HfZrTi2S8 [Amm2] by DFT (PBE) (remark: doubtful: the gap is so narrow that the bands may be inverted) → hole mass (harmonic mean over directions) 0.253 m_e
Ga4S3Te3 [Immm] by MACE-MPA-0 (machine-learned potential) (remark: doubtful: it relaxed to a cell whose proportions differ from the given one's by over 8%) → volume 23.3 Å³/atom
SnCd2SiO6 [R3], cell parameters taken from Mg2SnSiO6 by DFT (PBEsol) → mean distance to the nearest neighbour 1.844 Å, mean distance from the Cd site to its 6 nearest neighbours 2.206 Å
gamma-titanium monoaluminide [P4/mmm] by DFT (PBEsol) → density of states within about 0.2 eV of the Fermi level 0.899 states/eV per atom, mean Fermi velocity 3.733 10⁵ m/s
WTa [R-3m] by EAM (force field) → volume 17.5 Å³/atom
gallium(III) phosphate [I-4] by DFT (r2SCAN) → theoretical band gap 5.53 eV; vs observed: GaPO4 (P3121): band gap = 7.1 eV
AgP2BiSe6, 2D sheet, in-plane ε_xx = ε_yy = +1.5% by PW91 → electron affinity 4.35 eV
rhombohedral germanium(II) telluride, at a pressure of 1.5 GPa by MACE-MPA-0 (machine-learned potential) → lowest optical phonon at the zone centre (negative if imaginary) 93.16 cm⁻¹
ThCr2Si2-type barium iron arsenide by RPBE → net magnetic moment 0.00 μB/atom
barium metatitanate [Amm2], at a pressure of 5 GPa by DFT-LDA → mean electronic relative permittivity 6.466, long-wavelength refractive index (mean over directions) 2.543; vs observed: BaTiO3 (P4mm) at ambient pressure: electronic permittivity = 5.4; BaTiO3 (orthorhombic, Amm2) at ambient pressure: refractive index = 2.395 (at 589 nm, least principal value)
SnSe, sheet, +0.75% biaxial strain in its plane by DFT (PBE) → ionization energy 4.43 eV
Sn2GeSi5 [Pm] by GFN1-xTB (tight binding) → shear modulus (Hill average) 29.29 GPa, Young's modulus (Hill average) 76.21 GPa, Poisson's ratio (Hill average) 0.301, Vickers hardness (empirical estimate) 4.422 GPa, longitudinal speed of sound in a polycrystal 5.168 km/s, transverse speed of sound in a polycrystal 2.757 km/s